{"compound": "Sr2ZrTiO6", "space_group": "Fm-3m", "system": "-1% uniaxial strain along [001]", "method": "RPBE", "theoretical smallest direct gap [eV]": 2.452}
{"compound": "YBiV2O8", "space_group": "I-4", "method": "r2SCAN0", "theoretical smallest direct gap [eV]": 4.671, "experimental value": "Bi0.5Y0.5VO4 (alloy, I41/amd): band gap 2.7 eV (diffuse reflectance onset)"}
{"compound": "CsKH6HfO6", "space_group": "R3", "method": "DFT (PBEsol)", "remark": "doubtful: it relaxed to a cell whose proportions differ from the given one's by over 8%", "theoretical smallest direct gap [eV]": 4.747}
{"compound": "CaCdHg6S8", "space_group": "P-42m", "system": "at 8 GPa", "method": "HSE06@PBE", "theoretical smallest direct gap [eV]": 1.256}
{"compound": "InGaN2", "space_group": "Cm", "system": "-3% uniaxial strain along [001]", "method": "HSE06@PBE", "theoretical smallest direct gap [eV]": 1.539, "experimental value": "In0.5Ga0.5N (alloy, wurtzite, P63mc): band gap 1.75 eV (film, 295 K, optical absorption)"}
{"compound": "NaLaTi2O6", "space_group": "P4/mmm", "method": "DFT (LDA)", "theoretical smallest direct gap [eV]": 2.119}
{"compound": "NaMgSb", "space_group": "P4/nmm", "method": "HSEsol", "theoretical smallest direct gap [eV]": 1.715}
{"compound": "Sc5InAlN7", "space_group": "Cm", "system": "-2.4% biaxial strain in the (001) plane", "method": "DFT (r2SCAN)", "theoretical smallest direct gap [eV]": 1.336}
{"compound": "InGa3N4", "space_group": "Pm", "system": "+2% uniaxial strain along [010]", "method": "HSE06@PBE", "theoretical smallest direct gap [eV]": 1.952, "experimental value": "InGa3N4 (alloy, P63mc): band gap 2.55 eV (film, 105 nm, 295 K, optical transmission)"}
{"compound": "BaSrZr2O6", "space_group": "Amm2", "system": "+0.8% biaxial strain in the (100) plane", "method": "DFT (PBE)", "theoretical smallest direct gap [eV]": 3.565}
{"compound": "KNaH4N2", "space_group": "Pm", "method": "HSE06@PBE", "theoretical smallest direct gap [eV]": 3.202}
{"compound": "W3MoO12", "space_group": "I4mm", "method": "DFT (PBE)", "theoretical smallest direct gap [eV]": 0.319}